Computed values

Within r²SCAN, Mn2Rh4GaGe in P4/nmm, no. 129 is found to have a largest atomic magnetic moment of 3.84 Bohr magnetons, a saturation magnetic polarisation J_s of 0.98 T, an abs((N_↑ − N_↓)/(N_↑ + N_↓)) at E_F of 53 % and an energy by which FM order is favored over the best competing order of 89 meV per magnetic atom. MnO(OH) in Fdd2 was studied in r2SCAN+U, where its largest atomic magnetic moment equals 3.32 Bohr magnetons, its saturation magnetic polarisation J_s equals 0.00 T and its energy by which FM order is favored over the best competing order equals -40.4 meV per magnetic atom. Ni2MnAl in Fm-3m was studied in r²SCAN, where its largest atomic magnetic moment equals 3.52 Bohr magnetons and its saturation magnetic polarisation J_s equals 0.98 T. NiFe5O8 in Cm, no. 8 was studied in r2SCAN+U, where its largest atomic magnetic moment equals 4.00 Bohr magnetons and its saturation magnetic polarisation J_s equals 1.07 T. Within r2SCAN+rVV10, ReClF3 in P4/nmm, no. 129 is found to have a largest atomic magnetic moment of 1.30 Bohr magnetons, a saturation magnetic polarisation J_s of 0.00 T and an energy by which FM order is favored over the best competing order of -142 meV per magnetic atom. MnBeB in Pnma was studied in r²SCAN, where its largest atomic magnetic moment equals 2.08 Bohr magnetons, its saturation magnetic polarisation J_s equals 0.00 T, its abs((N_↑ − N_↓)/(N_↑ + N_↓)) at E_F equals 0.0 % and its energy by which FM order is favored over the best competing order equals -22.9 meV per magnetic atom. CaTiF4 in I4_1/amd, no. 141 was studied in r2SCAN+U, where its largest atomic magnetic moment equals 1.50 Bohr magnetons, its saturation magnetic polarisation J_s equals 0.31 T and its energy by which FM order is favored over the best competing order equals 1 meV per magnetic atom. Within r²SCAN, CsAg2ZrF8 in P-1 (remark: the magnetic order is undecided) is found to have a largest atomic magnetic moment of 0.35 Bohr magnetons, a saturation magnetic polarisation J_s of 0.06 T, an abs((N_↑ − N_↓)/(N_↑ + N_↓)) at E_F of 100 % and an energy by which FM order is favored over the best competing order of 0.0 meV per magnetic atom. LiMnO2 in I4_1/amd, no. 141 was studied in r2SCAN+U, where its largest atomic magnetic moment equals 3.45 Bohr magnetons, its saturation magnetic polarisation J_s equals 0.00 T, its abs((N_↑ − N_↓)/(N_↑ + N_↓)) at E_F equals 0.0 % and its energy by which FM order is favored over the best competing order equals -10.4 meV per magnetic atom. In the lab, LiMnO2 (Pmmn) shows an ordered moment of 3.69 μB (for Mn, at 11 K, by neutron diffraction, on a powder). Within r2SCAN+U, LiVF3 in R3c, no. 161 is found to have a largest atomic magnetic moment of 2.28 Bohr magnetons, a saturation magnetic polarisation J_s of 0.64 T and an energy by which FM order is favored over the best competing order of 1.2 meV per magnetic atom. Within r2SCAN+U, FeGe3O8 in Pmmm is found to have a largest atomic magnetic moment of 3.55 Bohr magnetons, a saturation magnetic polarisation J_s of 0.41 T, an abs((N_↑ − N_↓)/(N_↑ + N_↓)) at E_F of 82 % and an energy by which FM order is favored over the best competing order of 6 meV per magnetic atom. Zn3CoScO6 in R3m was studied in r2SCAN+U, where its largest atomic magnetic moment equals 1.78 Bohr magnetons, its saturation magnetic polarisation J_s equals 0.00 T and its energy by which FM order is favored over the best competing order equals -46 meV per magnetic atom. Within r2SCAN+U+rVV10, Mn4PBr5 in C2/m, no. 12 is found to have a largest atomic magnetic moment of 4.42 Bohr magnetons, a saturation magnetic polarisation J_s of 0.00 T and an energy by which FM order is favored over the best competing order of -63 meV per magnetic atom. CuBr2 in C2/m, no. 12 was studied in r2SCAN+rVV10, where its largest atomic magnetic moment equals 0.47 Bohr magnetons, its saturation magnetic polarisation J_s equals 0.00 T and its energy by which FM order is favored over the best competing order equals -27 meV per magnetic atom. In the lab, CuBr2 (C2/m) shows an ordered moment of 0.39 μB (for Cu, at 1.8 K, by neutron diffraction, on a powder). VPd3B in Pm-3m, no. 221 was studied in GGA-PBE, where its largest atomic magnetic moment equals 2.62 Bohr magnetons, its saturation magnetic polarisation J_s equals 0.58 T, its abs((N_↑ − N_↓)/(N_↑ + N_↓)) at E_F equals 24 % and its energy by which FM order is favored over the best competing order equals 53 meV per magnetic atom. Within r2SCAN+U, Na5Ni2F12 in C2, no. 5 (remark: the magnetic order is undecided) is found to have a largest atomic magnetic moment of 0.89 Bohr magnetons, a saturation magnetic polarisation J_s of 0.05 T and an energy by which FM order is favored over the best competing order of 0.0 meV per magnetic atom. Within r²SCAN, LiCr2RuO6 in R3, no. 146 (remark: the magnetic order is undecided) is found to have a largest atomic magnetic moment of 2.23 Bohr magnetons and a saturation magnetic polarisation J_s of 0.00 T. Within r²SCAN, Cr3BC in Cmcm is found to have a largest atomic magnetic moment of 1.04 Bohr magnetons, a saturation magnetic polarisation J_s of 0.00 T, an abs((N_↑ − N_↓)/(N_↑ + N_↓)) at E_F of 0.0 % and an energy by which FM order is favored over the best competing order of -34 meV per magnetic atom. Within r²SCAN, Ti3Sn in Cmcm is found to have a largest atomic magnetic moment of 0.95 Bohr magnetons, a saturation magnetic polarisation J_s of 0.00 T, an abs((N_↑ − N_↓)/(N_↑ + N_↓)) at E_F of 0.0 % and an energy by which FM order is favored over the best competing order of -32 meV per magnetic atom. Within r²SCAN, K2NiPdF6 in Fm-3m, no. 225 is found to have a largest atomic magnetic moment of 1.60 Bohr magnetons and a saturation magnetic polarisation J_s of 0.00 T. RbCoF4 in C2/c, no. 15 was studied in r2SCAN+U, where its largest atomic magnetic moment equals 3.09 Bohr magnetons, its saturation magnetic polarisation J_s equals 0.00 T and its energy by which FM order is favored over the best competing order equals -74 meV per magnetic atom. Ti2Be3Ga in R-3m, no. 166 was studied in r²SCAN, where its largest atomic magnetic moment equals 0.84 Bohr magnetons, its saturation magnetic polarisation J_s equals 0.00 T, its abs((N_↑ − N_↓)/(N_↑ + N_↓)) at E_F equals 0.0 % and its energy by which FM order is favored over the best competing order equals -12 meV per magnetic atom. CoGeF6 in R-3, no. 148 was studied in r2SCAN+U, where its largest atomic magnetic moment equals 2.67 Bohr magnetons, its saturation magnetic polarisation J_s equals 0.00 T and its energy by which FM order is favored over the best competing order equals -1 meV per magnetic atom. CaFe12 in I4/mmm was studied in r²SCAN, where its largest atomic magnetic moment equals 2.92 Bohr magnetons, its saturation magnetic polarisation J_s equals 2.11 T, its abs((N_↑ − N_↓)/(N_↑ + N_↓)) at E_F equals 66 % and its energy by which FM order is favored over the best competing order equals 155 meV per magnetic atom.